Task: estimate the SCAN+rVV10 result for the indium gallium arsenide In5GaAs6 [P-4m2].
Answer: mean atomic volume 27.1 Å^3/atom

Task: estimate the DFT-r2SCAN result for W5MoN6 [P3m1].
Answer: mean atomic volume 11.7 Å^3/atom

Q: What does SCAN+rVV10 give for nickel germanide [Pmmn]?
A: The mean atomic volume is 12.6 Å^3/atom.
Experiment gives NiGe (Pnma) a volume of 13.40 Å³/atom (diffraction).

Q: What does PET-OMAD-S+D3(BJ) (machine-learned potential) give for Cu2O [Pn-3m] (+3% biaxial strain in the (110) plane)?
A: The mean atomic volume is 12.1 Å^3/atom.
Experiment gives unstrained Cu2O (Pn-3m) a volume of 12.96 Å³/atom (diffraction).